Compound, Space group, Case, lab value, Theory, Theoretical band gap [eV]
tetragonal MgCuAgI4, I-4, -, -, DFT-HSE06, 3.29
tetragonal Sr5Bi2O2, P4/mmm, -, -, DFT (LDA), 0.57
C40 titanium disilicide(0001) slab, -, 6.5 Å slab, "bulk TiSi2 (face-centred orthorhombic, Fddd): band gap = 0 eV (a metal, no gap)", HSE03, 0.00
monoclinic W2CoNi(010) slab, C2/m, 8.3 Å slab, -, HISS, 0.00
Ge3N4, I-43d, -, -, DFT-HSE06, 3.56
monoclinic Zr2IrZn(010) slab, P21/m, 8.6 Å slab, -, DFT-r2SCAN, 0.00
tetragonal GeP, I4mm, "(110) surface, 5.0 Å film", bulk GeP (C2/m): band gap = 0.9 eV, DFT-HSE06, 0.00
tetragonal BaCoAuP(100) slab, P4/nmm, 3.8 Å slab, -, DFT-PBEsol, 0.00
tetragonal Ni5Pt3Si4, I-42m, -, -, DFT-HSE06, 0.00
tetragonal PuRu2Si2(100) slab, I4/mmm, 4.1 Å slab, -, DFT-HSE06, 0.00
rhombohedral Mn3Ga4(0001) slab, R-3m, 6.5 Å slab, -, HISS, 0.00
triclinic Ti3Se2S3Te, P1, -, -, HSE06+D3(BJ), 0.00